Calculated properties

At the DFT (r2SCAN) level, CsScF4 (space group Cmcm, no. 63) shows a mean electron effective mass of 2.00 m_e. According to r2SCAN+rVV10, KNaMg2Cl6 (space group C2/c, no. 15) has a mean electron effective mass of 0.46 m_e. According to r2SCAN+rVV10, Na3Sr3BiSb2 (space group P-62m, no. 189) has a mean electron effective mass of 0.21 m_e. At the r2SCAN+rVV10 level, Y3Ag3HfSe8 (space group R-3m, no. 166) shows a mean electron effective mass of 0.90 m_e. According to r2SCAN+U, Cs2UBr5F (space group Cm, no. 8) has a mean electron effective mass of 17.00 m_e. According to DFT (r2SCAN), LiCr5Se8 (space group Cm, no. 8) has a mean electron effective mass of 1.80 m_e. According to DFT (r2SCAN), SrNdCuSe2S (space group Cmcm, no. 63) has a mean electron effective mass of 0.59 m_e. At the r2SCAN+rVV10 level, K5AgO2S (space group P4/mmm, no. 123) shows a mean electron effective mass of 1.30 m_e. At the DFT (r2SCAN) level, anhydrite-type NaClO4 shows a mean electron effective mass of 0.62 m_e. At the r2SCAN+U level, FeV6Sb3O24 (space group R3, no. 146) shows a mean electron effective mass of 2.70 m_e. According to r2SCAN+rVV10, C8H8O2S2 (space group P-1, no. 2) has a mean electron effective mass of 3.90 m_e. According to r2SCAN+U, elpasolite Cs2NaUCl6 has a mean electron effective mass of 3.10 m_e. According to r2SCAN+U, Li4CoCrO6 (space group C2, no. 5) has a mean electron effective mass of 4.30 m_e. At the r2SCAN+rVV10 level, KNiPS4 (space group P4_2/mnm, no. 136) shows a mean electron effective mass of 1.10 m_e. According to r2SCAN+U, Cu2CoGaO4 (space group P-3m1, no. 164) has a mean electron effective mass of 1.60 m_e. At the DFT (r2SCAN) level, 2H-ZnS shows a mean electron effective mass of 0.21 m_e. When it is measured, the electron mass is 0.28 m_e (experimental value quoted from Madelung's 1992 compilation).